K3VO(CO3)(O2)2 (Cm): theory against experiment

Volume: calculated: r²SCAN 14.79 Å³/atom | measured: 15.14 Å³/atom (296 K, diffraction)